Computed values

orthorhombic CuGeO3 in Pmma | r2SCAN+D3(BJ) (remark: not the ground state) | maximum site-projected spin moment 0.713 μB
CsNpCuS3 in Cmcm | r2SCAN | maximum site-projected spin moment 3.167 μB
Rb3OI in P63/mmc, neutral O vacancy, 30-atom cell | HSE06 | maximum site-projected spin moment 0.002 μB
(100) IrCo2Pt surface in P4/nmm, 5.6 Å film | HSE06 (remark: doubtful: the result may owe much to the strain of another method's geometry) | maximum site-projected spin moment 2.491 μB
(110) Mg3Gd surface in Fm-3m, 7.7 Å film | optB86b-vdW+U+SOC (remark: not the ground state) | maximum site-projected spin moment 7.053 μB | maximum on-site orbital magnetic moment (absolute value) 0.019 μB
PdCuBr6 in C2/m, atomically thin sheet, 1 layer | HSE06+D3(BJ) | maximum site-projected spin moment 0.576 μB
A-site-ordered spinel CuInCr4S8 | GAM | maximum site-projected spin moment 3.218 μB; vs expt.: ordered moment 2.54 μB (A-site ordered spinel (breathing pyrochlore), for Cr, 2 K, powder neutron diffraction)
V2Pt3S3Se7, atomically thin sheet | GAM | maximum site-projected spin moment 1.449 μB
GdTe3 in Cmcm, atomically thin sheet, 2 layers | HSE06+D3(BJ) | maximum site-projected spin moment 7.096 μB
TaFeTe2 in P3m1, atomically thin sheet, 1 layer | HSE06+D3(BJ) (remark: doubtful: the cells may be in different spin or electronic states, so their differences needn't come from the stated change) | maximum site-projected spin moment 2.213 μB
Gd2CuS2Te2O14 in P-1 | r2SCAN | maximum site-projected spin moment 6.933 μB
(001) Gd2SCl4 surface in C2/c, 6.8 Å film | HISS | maximum site-projected spin moment 7.004 μB